{"compound": "tetragonal NaAcPH", "space_group": "P4/nmm, #129", "method": "PBEsol", "E_f [eV per atom]": -0.8}
{"compound": "monoclinic Al2ScPd2", "space_group": "C2/m, #12", "method": "PBEsol", "⟨d⟩ from the Al site to its 14 NNs [angstrom]": 3.066}
{"compound": "tetragonal Mg3TiRh4", "space_group": "P4/mmm, #123", "method": "TM", "V/N [Å³ per atom]": 15}
{"compound": "orthorhombic Mo2CoB2", "space_group": "Immm, #71", "method": "r2SCAN+rVV10", "V/N [Å³ per atom]": 10}
{"compound": "orthorhombic Ni3O4", "space_group": "Cmmm, #65", "method": "RPA@r2SCAN", "remark": "not the ground state; doubtful", "E_f [eV per atom]": -0.8}
{"compound": "hexagonal Zr2ZnAl3", "space_group": "P63/mmc, #194", "method": "WC", "electronic DOS in a window of about ±0.4 eV centered on the Fermi energy [states/eV per atom]": 0.568}
{"compound": "orthorhombic SrAl2TeSe3", "space_group": "Aem2, #39", "method": "PBEsol", "hole conductivity effective mass (directional harmonic mean) [m_e]": 0.657, "VRH shear modulus G [GPa]": 18.67, "polycrystalline Young's modulus (Hill) [GPa]": 46.77, "ω_max(Γ) of the simulation cell [cm^-1]": 417.6, "mixing energy relative to SrAl2Te4 and SrAl2Se4 in the P4/nbm structure [meV atom⁻¹]": 15.25, "νH": 0.252}
{"compound": "monoclinic TiY3N4", "space_group": "Pm, #6", "method": "PET-OMAD-S (machine-learned potential)", "minimum optical phonon frequency ω_min at the Γ point (imaginary modes negative) [cm^-1]": 77.94}
{"compound": "Sc6WO12", "space_group": "R-3", "method": "PBEsol+U", "calculated minimum vertical band gap [eV]": 3.275}
{"compound": "trigonal Pt3Ag2", "space_group": "P-3m1, #164", "method": "HSE06", "minimum optical phonon frequency ω_min at the Γ point (imaginary modes negative) [cm^-1]": 31.70}
{"compound": "tetragonal HfGeO4", "space_group": "I41/amd, #141", "method": "LDA", "V/N [Å³ per atom]": 11, "experiment": "HfGeO4 (I41/a): volume = 10.34 Å³/atom (diffraction)"}
{"compound": "monoclinic B4AsP3", "space_group": "Cm, #8", "method": "r2SCAN", "E_f [eV per atom]": -0.4}
{"compound": "tetragonal RuRh2Al3", "space_group": "P4/mmm, #123", "method": "r2SCAN", "E_f [eV per atom]": -1.1}
{"compound": "orthorhombic Y2RuPtZn", "space_group": "Imm2, #44", "method": "optB88-vdW", "remark": "doubtful: it includes the strain energy of another functional's geometry", "E_f [eV per atom]": -0.8}
{"compound": "orthorhombic MnPtNi4", "space_group": "Cmmm, #65", "system": "+0.75% uniaxial strain along [100]", "method": "r2SCAN", "remark": "without LO-TO splitting", "highest-frequency Γ mode without LO–TO splitting [cm^-1]": 265}
{"compound": "orthorhombic Pb2GeSeTe2", "space_group": "Imm2, #44", "method": "LDA", "V/N [Å³ per atom]": 28}
{"compound": "orthorhombic Hf5Cr", "space_group": "Cmmm, #65", "method": "PET-OMat-S (machine-learned potential)", "VRH shear modulus G [GPa]": 45.06, "polycrystalline Young's modulus (Hill) [GPa]": 118.0, "νH": 0.309, "polycrystalline P-wave velocity [km/s]": 3.579, "speed of sound (shear waves, polycrystal) [km/s]": 1.880, "Debye temperature from elastic wave velocities [K]": 228.7}
{"compound": "trigonal InScAl6N8", "space_group": "P3m1, #156", "method": "r2SCAN+SOC", "hole conductivity effective mass (directional harmonic mean) [m_e]": 0.860}
{"compound": "TiNbGe4", "space_group": "F222", "method": "HISS", "calculated band gap Eg [eV]": 0.0}
{"compound": "cubic BaMg", "space_group": "Fd-3m, #227", "method": "r2SCAN+SOC", "V/N [Å³ per atom]": 36}
{"compound": "monoclinic Sr4CdHgAs4", "space_group": "Cm, #8", "system": "-1% biaxial strain in the (001) plane", "method": "DD-RSH-CAM+SOC", "calculated minimum vertical band gap [eV]": 0.900}
{"compound": "monoclinic Na2LaScSeS3", "space_group": "Pm, #6", "system": "on the lattice of Na2YScSeS3", "method": "PBE0", "calculated minimum vertical band gap [eV]": 3.268}
{"compound": "trigonal Cd2OS", "space_group": "P3m1, #156", "method": "PBEsol+D3(BJ)", "remark": "without LO-TO splitting", "highest-frequency Γ mode without LO–TO splitting [cm^-1]": 429}
{"compound": "orthorhombic InAlO3", "space_group": "Cmc21, #36", "method": "HSE06+D3(BJ)", "electron effective mass [m_e]": 0.33}